DFT results

Ti3Zn7 (C2/m); r²SCAN; average volume per atom: 14.7 Å³ per atom
BaCuF4 (I4/mcm); r²SCAN; average volume per atom: 16.4 Å³ per atom [experiment: BaCuF4 (Cmc21): volume = 14.46 Å³/atom (diffraction)]
Cs3PbF6 (#14); r²SCAN; average volume per atom: 24.4 Å³ per atom
RbAgH2Cl4 (#23); r2SCAN+rVV10; average volume per atom: 22.8 Å³ per atom
ZrTaP (#62); r²SCAN; average volume per atom: 17.0 Å³ per atom
ScMg3Au12 (P4/mmm); r²SCAN; average volume per atom: 17.6 Å³ per atom
TiMo (#65); r²SCAN; average volume per atom: 16.0 Å³ per atom
mascagnite ((NH4)2SO4); r2SCAN+rVV10; average volume per atom: 8.1 Å³ per atom [experiment: volume = 8.18 Å³/atom (diffraction)]
Ra3Tc2O7 (I4/mmm); r²SCAN; average volume per atom: 15.3 Å³ per atom
Y2BiSe (#166); r2SCAN+rVV10; average volume per atom: 27.2 Å³ per atom
Ba6Au2HI3 (#12); r2SCAN+rVV10; average volume per atom: 38.8 Å³ per atom
BaIr2B2 (#70); r²SCAN; average volume per atom: 16.1 Å³ per atom
IrPtGa4 (#141); r²SCAN; average volume per atom: 17.2 Å³ per atom
SrAgGa6 (#123); r²SCAN; average volume per atom: 20.3 Å³ per atom
Cs4AuSe (#141); r²SCAN; average volume per atom: 52.1 Å³ per atom
Ba2IrAl2 (#166); r²SCAN; average volume per atom: 32.0 Å³ per atom
MoNiGe (#62); r²SCAN; average volume per atom: 13.4 Å³ per atom
Zr4Ni (#2); r²SCAN; average volume per atom: 20.5 Å³ per atom
Na7O2(PO4) (#72); r²SCAN; average volume per atom: 13.7 Å³ per atom
Y2Mg3In (#69); r²SCAN; average volume per atom: 25.9 Å³ per atom
Ca2YGa8 (#71); r²SCAN; average volume per atom: 20.7 Å³ per atom
Ba5Ho8Zn4O21 (#87); r²SCAN; average volume per atom: 14.0 Å³ per atom [experiment: volume = 14.23 Å³/atom (diffraction)]
AgCoF3 (#2); r2SCAN+U; average volume per atom: 13.9 Å³ per atom
C18H48GeSi3Sn (#146); r2SCAN+rVV10; average volume per atom: 9.3 Å³ per atom
Sc2Mg2CuAuZn2 (#115); r²SCAN; average volume per atom: 17.3 Å³ per atom
RbCdIn2Cl5 (#140); r2SCAN+rVV10; average volume per atom: 28.0 Å³ per atom
ScMg3 (#123); r²SCAN; average volume per atom: 23.0 Å³ per atom
SrYPd2Ga2 (#164); r²SCAN; average volume per atom: 22.2 Å³ per atom
Mg6PdBi2 (#189); r²SCAN; average volume per atom: 23.0 Å³ per atom
CaScAlSiO6 (#5); r²SCAN; average volume per atom: 11.7 Å³ per atom
HfPtAg (#129); r²SCAN; average volume per atom: 17.9 Å³ per atom
AgSnSeF (P4/nmm); r²SCAN; average volume per atom: 19.5 Å³ per atom